| Compound | Symmetry | System | Functional | Remark | Result | observed |
|---|---|---|---|---|---|---|
| trigonal GaInP$_2$ | P3m1, #156 | - | r2SCAN | - | theoretical energy gap 1.1 eV | Ga0.5In0.5P (alloy, F-43m): band gap 1.9 eV (298 K, direct, random alloy (disordered Ga/In)) |
| Cd2VAsO7 | C2/m | - | LDA | - | atomic volume 13 A^3/atom | - |
| MgAl2SnO6 | R32 | - | PBE | - | hole effective mass (harmonic mean over directions) 0.632 m0 | - |
| rhombohedral Ru$_4$GeSi$_3$ | R3, #146 | under biaxial strain of -1% in the (0001) plane | PET-OMAD-S (machine-learned potential) | - | E$_{strained}$ − E$_{unstrained}$ 3.162 meV per atom; mean in-plane stress σ$_∥$ (positive = tensile) -3.919 GPa | - |
| ilmenite-type TiMgO$_3$ | - | - | rev-vdW-DF2 | without LO-TO splitting | top zone-centre optical mode 686 1/cm | highest zone-centre phonon 714 cm⁻¹ (powder, 293 K, Raman spectroscopy) |
| orthorhombic Zr$_2$PbBaO$_6$ | Pmm2, #25 | - | PBEsol | without LO-TO splitting | top zone-centre optical mode 705 1/cm | - |
| orthorhombic BiMn | Cmcm, #63 | - | PBEsol | - | atomic volume 22 A^3/atom | BiMn (P63/mmc): volume 24.50 Å³/atom (diffraction) |
| orthorhombic SnMg$_6$S$_4$Te$_3$ | Immm, #71 | under biaxial strain of +1% in the (001) plane | PET-OMAD-S+D3(BJ) (machine-learned potential) | - | atomic volume 21 A^3/atom | - |
| cubic perovskite AlLaO$_3$ | - | uniaxial [111] strain of +1.6% | r2SCAN | - | E$_{strained}$ − E$_{unstrained}$ 3.240 meV per atom; applied uniaxial stress (σ > 0 for tension) 6.205 GPa | - |
| HCrO2 | Pnma | - | PBEsol | - | net spin moment 0.8 Bohr magnetons per atom | - |
| orthorhombic Ni$_5$Pt$_3$PdFe$_3$ | Pmmm, #47 | - | MACE-MPA-0 (machine-learned potential) | - | heat of formation -0.1 eV/atom | - |
| Cu2Ga3Al3 | P-4m2 | on the lattice of Ag2Ga3Al3 | WC | - | N(E) within ~0.2 eV of E$_F$ 0.366 states/eV per atom | - |
| rocksalt PbTe | Fm$\bar{3}$m, #225 | under biaxial strain of +0.8% in the (111) plane | GFN1-xTB (tight binding) | - | E$_{strained}$ − E$_{unstrained}$ 0.897 meV per atom; mean in-plane stress σ$_∥$ (positive = tensile) 0.571 GPa | - |
| monoclinic Ni$_4$ZrSrP$_4$ | C2/m, #12 | - | SevenNet-l3i5 (machine-learned potential) | - | bulk modulus K 127 GPa | - |
| hexagonal TiB$_2$ | - | - | PBEsol | - | heat of formation -1.1 eV/atom | formation enthalpy -70 kcal/mol (hexagonal) |
| monoclinic GaIn$_2$Sc$_3$N$_6$ | C2/m, #12 | - | LDA | - | hole effective mass (harmonic mean over directions) 0.592 m0 | - |
| monoclinic Pb$_2$STe | C2/m, #12 | - | HSEsol | - | theoretical energy gap 0.8 eV | - |
| orthorhombic FeCuSeTe | Pmm2, #25 | - | rev-vdW-DF2 | - | ρ$_{calc}$ 6.429 g/cm3; mean nearest-neighbour distance 2.459 Å; unit-cell parameter a 3.792 Å; cell length b 3.808 Å; unit-cell parameter c 5.831 Å; mean distance d$_{avg}$ of the 8 nearest atoms from the Cu site 2.596 Å | - |
| monoclinic SnGe$_{13}$ | Cm, #8 | - | RPBE+SOC | doubtful: it includes the strain energy of another functional's geometry | heat of formation 0.0 eV/atom | - |
| cubic BaZrO3 | Pm-3m | - | PBE | - | ρ$_{calc}$ 6.042 g/cm3; mean nearest-neighbour distance 2.293 Å; unit-cell parameter a 4.236 Å; mean distance d$_{avg}$ of the 12 nearest atoms from the Ba site 2.995 Å | density 6.26 g/cm³ (cubic, theoretical (X-ray) density), a = 4.193 Å (cubic perovskite) |
| tetragonal HfZrO$_4$ | P4/mmm, #123 | - | PBE | - | atomic volume 11 A^3/atom | - |
| cubic InAl$_3$N$_4$ | Pm$\bar{3}$m, #221 | - | LDA | - | theoretical minimum direct band gap 3.347 eV | - |
| AlB2-type ZrB$_2$ | P6/mmm, #191 | under biaxial strain of -2.4% in the (0001) plane | PET-MAD-S 1.6 (machine-learned potential) | - | frequency of the lowest Γ-point optical mode (negative values denote imaginary frequencies) 436.2 1/cm | - |
| monoclinic Pt$_3$TaS$_6$Se$_2$ | P2/m, #10 | under biaxial strain of -2% in the (100) plane | GFN1-xTB (tight binding) | doubtful: the average over energy may be far from the value at the Fermi level itself, and can even change the other way | N(E) within ~0.4 eV of E$_F$ 0.349 states/eV per atom | - |
| BiSbSe3 | - | sheet | WC | - | theoretical minimum direct band gap 1.036 eV | - |
| PtSe$_2$ | - | sheet, lattice parameters set to PtS$_2$ values | PW91 | - | IP 5.3 eV | - |
| tetragonal Al$_2$GaP$_3$ | I$\bar{4}$m2, #119 | lattice parameters set to GaAl$_2$As$_3$ values | PBEsol | - | Debye temperature from elastic wave velocities 473.4 K | - |
| PdPtAsI | - | sheet, -1% biaxial strain in its plane | PBEsol | - | N(E) within ~0.2 eV of E$_F$ 0.432 states/eV per atom; E$_{strained}$ − E$_{unstrained}$ 2.600 meV per atom; mean in-plane stress (σ$_{xx}$ + σ$_{yy}$)/2 (negative in compression) -1.181 N/m | - |
| orthorhombic GeSi$_2$O$_6$ | C222, #21 | uniaxial [001] strain of +3% | PBEsol | - | unit-cell parameter a 5.087 Å; cell length b 8.909 Å; unit-cell parameter c 5.837 Å; ρ$_{calc}$ 2.822 g/cm3; mean nearest-neighbour distance 1.633 Å; min. O–1NN distance 1.617 Å | - |
| monoclinic SiO$_2$ | C2, #5 | - | PBE | - | unit-cell parameter a 7.664 Å; cell length b 12.06 Å; unit-cell parameter c 4.963 Å; ρ$_{calc}$ 1.900 g/cm3; mean nearest-neighbour distance 1.627 Å; conventional unit-cell parameter β 113.7 degrees | SiO2 (hexagonal quartz-like): density 2.65 g/cm³ |
| Mg5ZnSe6 | Cmmm | - | PBE | - | theoretical minimum direct band gap 0.864 eV | - |
| zincblende CdO | - | - | revPBE | - | G$_{VRH}$ 19.11 GPa; Young's modulus (Voigt–Reuss–Hill average) 53.33 GPa; second-order elastic constant C$_{11}$ 96.36 GPa; second-order elastic constant C$_{12}$ 78.88 GPa; second-order elastic constant C$_{44}$ 32.04 GPa | - |